Simulation summary

MACE-MPA-0 (machine-learned potential) predicts that CdGe₂S₂Te (P-3m1) has a cell volume per atom of 22.8 Å³ per atom. PET-OMat-S (machine-learned potential) predicts that AuEuP (I-4m2) has a cell volume per atom of 22.5 Å³ per atom. When AuEuP (P63/mmc) is measured, the volume is 22.17 Å³/atom (diffraction). r2SCAN+rVV10 gives Hf₃SSe₂Te₃ (P3m1) a cell volume per atom of 27.4 Å³ per atom. PET-OMat-S (machine-learned potential) predicts that CoCu (Pm-3m) has a cell volume per atom of 11.3 Å³ per atom. DFT-PBEsol gives MgGa2SiAs4 (C2) a cell volume per atom of 23.1 Å³ per atom. SevenNet-0 (machine-learned potential) predicts that ordered SnS₀.₂Te₀.₈ (R-3m) ((10-10)-plane biaxial strain: +1%) has a cell volume per atom of 31.4 Å³ per atom. DFT-PBEsol predicts that orthorhombic N₅Ta₃ ((100)-plane biaxial strain: +1%) has a cell volume per atom of 12.8 Å³ per atom. Measurements on unstrained N5Ta3 (Cmcm) find a volume of 12.73 Å³/atom (diffraction). DFT-PBEsol predicts that ordered CuZn₀.₅Cd₀.₅GaS₃ (P1) ((001)-plane biaxial strain: +2.4%) has a cell volume per atom of 20.0 Å³ per atom. HSE12s gives TiRuPtCu (Pmmm) (at 6 GPa) a cell volume per atom of 13.3 Å³ per atom. OFR2 gives AlCo₂Ta (Fm-3m) ((110)-plane biaxial strain: -1%) a cell volume per atom of 12.6 Å³ per atom. DFT (r2SCAN) predicts that AlCu₃Ga₂Te₆ (P31m) has a cell volume per atom of 27.6 Å³ per atom. PET-OMat-S (machine-learned potential) predicts that AuInNi₄ (Cmmm) has a cell volume per atom of 13.4 Å³ per atom. BEEF-vdW gives 1T-SiTe₂ a cell volume per atom of 29.4 Å³ per atom. PET-OMat-S (machine-learned potential) gives LuPrSe₃ (Cmcm) a cell volume per atom of 26.5 Å³ per atom. In experiments on LuPrSe3 (Cmcm), the volume is 25.67 Å³/atom (193 K, diffraction). r2SCAN+rVV10 predicts that COSe (R3m) has a cell volume per atom of 22.1 Å³ per atom. hybrid DFT (HSE06) predicts that Rb4CuAu3O8 (Cm) has a cell volume per atom of 21.6 Å³ per atom.